Simulation summary

CoNi2Pd (Cmmm), on the lattice of CoNi2Cu; GGA-PBE; net spin moment 0.83 μB/atom
rock-salt LaAs (Fm-3m); MS2 (remark: doubtful); average DOS within approximately ±0.2 eV of the Fermi level 0.069 states/eV per atom
Pb2TiSnO6 (I4mm); PET-OMat-S (machine-learned potential); volume 14.9 A^3/atom
wurtzite GaSb (P6_3mc); GGA-PBE (remark: doubtful: the gap is so narrow that the bands may be crossed or inverted); calculated minimum vertical band gap 0.066 eV [measured: GaSb (P63mc): band gap = 0.84 eV (nanostructure, monochromated valence EELS onset)]